* Sc3InN4 (P4/mmm, #123), point defect Cd_In, site fraction 1/4: GGA-PBEsol lattice constant a 3.183 Å, lattice constant c 9.159 Å, mean distance from the doped site to its 6 nearest neighbours 2.342 Å, change in volume per atom 0.279 %
* WV2MoO10 (P-4, #81): PBE+D3(BJ) lattice constant a 6.588 Å, lattice constant c 4.358 Å, density 4.755 g/cm³, mean distance to the nearest neighbour 1.726 Å, mean spacing of the layers 4.358 Å
* Ca2Cu6P5 (Fmmm, #69), point defect Hf_Ca, site fraction 1/4: r²SCAN lattice constant a 5.693 Å, lattice constant b 5.628 Å, lattice constant c 24.11 Å, mean distance from the doped site to its 16 nearest neighbours 3.080 Å, change in volume per atom -0.866 %
* HfZr3O8 (Pmm2, #25), point defect F_O (site 6 of 6), site fraction 1/16: GGA-PBE lattice constant a 3.443 Å, lattice constant b 7.764 Å, lattice constant c 5.206 Å, mean distance from the doped site to its 2 nearest neighbours 2.245 Å, change in volume per atom 0.909 %
* ZrOSe (P4/nmm, #129): r²SCAN lattice constant a 3.675 Å, lattice constant c 6.676 Å
* AgLiCl2 (R-3m): r²SCAN lattice constant a 3.750 Å, lattice constant c 18.93 Å, density 4.012 g/cm³, mean distance to the nearest neighbour 2.638 Å, shortest distance between two atoms 2.595 Å
* Al3NAs2 (I-4m2), Si substituting for As, 1 in 10: GGA-PBE lattice constant a 3.729 Å, lattice constant c 15.68 Å, mean distance from the doped site to its 4 nearest neighbours 2.403 Å, change in volume per atom 0.031 %
* In2SeS (R3m, #160), point defect Cl_Se, 14.3% Cl substitution: PBE+D3(BJ) lattice constant a 3.965 Å, lattice constant c 24.43 Å, mean distance from the doped site to its 3 nearest neighbours 2.709 Å, change in volume per atom 0.497 %
* Ge2PBr, point defect Te_Br in a sheet, site fraction 1/8: GGA-PBEsol lattice constant a 3.725 Å, lattice constant b 4.441 Å, height between the outermost atoms 8.539 Å, mean distance from the doped site to its 2 nearest neighbours 2.665 Å, change in area per atom 0.266 %
* WS2, sheet: GGA-PBEsol lattice constant a 3.146 Å, mean distance to the nearest neighbour 2.400 Å, height between the outermost atoms 3.137 Å, mean distance from W to its 6 nearest neighbours 2.400 Å
* PtNiSi (Imm2, #44), biaxially strained by +3% in the (110) plane: GGA-PBEsol lattice constant a 3.727 Å, lattice constant b 3.990 Å, lattice constant c 5.642 Å
* SmBCO (SmBCO): GGA-PBEsol lattice constant a 3.803 Å, lattice constant b 3.875 Å, lattice constant c 11.53 Å; vs measured: a = 3.85, b = 3.906, c = 11.734 Å (diffraction, on the paper's own axes)
* Ag3Au2InSn2 (Pm, #6): GGA-PBEsol lattice constant a 5.615 Å, lattice constant b 4.192 Å, lattice constant c 6.896 Å, β of the conventional cell 99.52 °
* Sn2SeTe (R-3m, #166), point defect As_Se, site fraction 1/7: GGA-PBE lattice constant a 4.393 Å, lattice constant c 21.63 Å, mean distance from the doped site to its 6 nearest neighbours 2.941 Å, change in volume per atom -0.275 %
* wurtzite indium arsenide (P63mc, #186): GGA-PBEsol lattice constant a 4.289 Å, lattice constant c 7.047 Å, density 5.614 g/cm³, mean distance to the nearest neighbour 2.630 Å, shortest distance between two atoms 2.630 Å; vs measured: a = 4.274 Å (wurtzite); InAs (zincblende, F-43m): density 5.67 g/cm³ (300 K)
* AuIn2 (Fm-3m): GGA-PBEsol lattice constant a 6.524 Å; vs measured: a = 6.487 Å (4.2 K)
* In3SbBi2 (P3m1, #156): GGA-PBEsol lattice constant a 4.705 Å, lattice constant c 11.53 Å
* TaWC2 (Pmm2, #25): r²SCAN lattice constant a 2.857 Å, lattice constant b 2.979 Å, lattice constant c 5.160 Å
* cesium calcium hydride (R-3m, #166), point defect Y_Ca, biaxially strained by -1% in the ordered crystal's own (111) plane, 1 out of 7: DFT-LDA lattice constant a 6.256 Å, lattice constant c 7.754 Å, mean distance from the doped site to its 6 nearest neighbours 2.170 Å, change in volume per atom -0.338 %
* Y2ScGaN4 (R3m, #160): GGA-PBEsol lattice constant a 3.288 Å, lattice constant c 31.43 Å, density 5.901 g/cm³, mean distance to the nearest neighbour 2.285 Å, shortest distance between two atoms 2.209 Å
* BaPd2As2 (P4/mmm, #123), point defect K_Ba, 16.7% K substitution: r²SCAN lattice constant a 4.371 Å, lattice constant c 5.793 Å, mean distance from the doped site to its 16 nearest neighbours 3.550 Å, change in volume per atom -0.550 %
* Zr3VN4 (P4/mmm, #123): GGA-PBE lattice constant a 4.523 Å, lattice constant c 4.526 Å
* PdCuP (P-62m, #189): r²SCAN lattice constant a 6.091 Å, lattice constant c 3.795 Å
* simple cubic Ge (Pm-3m), Sn substituting for Ge, 1 in 32: r²SCAN lattice constant a 2.692 Å, mean distance from the doped site to its 6 nearest neighbours 2.803 Å, change in volume per atom 1.520 %
* B4N3P (Cm), Si substituting for N (site 2 of 3), 1 in 12: GGA-PBE lattice constant a 9.262 Å, lattice constant b 2.741 Å, lattice constant c 4.927 Å, mean distance from the doped site to its 4 nearest neighbours 1.912 Å, change in volume per atom 4.883 %
* InAl3Ga2N6 (Cm, #8), point defect Eu_In, site fraction 1/4: GGA-PBEsol lattice constant a 16.77 Å, lattice constant b 3.198 Å, lattice constant c 5.202 Å, mean distance from the doped site to its 4 nearest neighbours 2.227 Å, change in volume per atom 0.876 %
* ScGeSbTe4 (R3m, #160): rev-vdW-DF2 lattice constant a 4.188 Å, lattice constant c 41.18 Å, density 5.971 g/cm³, mean distance to the nearest neighbour 2.933 Å, mean spacing of the layers 13.73 Å
* MnCoP (Pnma, #62), point defect B_P, 12.5% B substitution: GGA-PBEsol lattice constant a 5.675 Å, lattice constant b 3.402 Å, lattice constant c 6.557 Å, mean distance from the doped site to its 9 nearest neighbours 2.238 Å, change in volume per atom -2.495 %
* cubic cesium hexafluoroaluminate: r²SCAN lattice constant a 9.265 Å, density 4.508 g/cm³, mean distance to the nearest neighbour 2.217 Å, shortest distance between two atoms 1.819 Å; vs measured: a = 9.323 Å (diffraction)
* SnGeBr2I2 (P2/m), Ga substituting for Sn, 1 in 4: rVV10 lattice constant a 6.685 Å, lattice constant b 4.241 Å, lattice constant c 7.394 Å, mean distance from the doped site to its 6 nearest neighbours 3.002 Å, change in volume per atom -1.980 %
* In4AsP3 (P-43m, #215): GGA-PBE lattice constant a 6.013 Å
* Sn2SiGe3 (P3m1, #156), point defect In_Sn (next to 3 Ge and 1 Si), site fraction 1/8: r²SCAN lattice constant a 4.184 Å, lattice constant c 10.36 Å, mean distance from the doped site to its 4 nearest neighbours 2.587 Å, change in volume per atom -0.212 %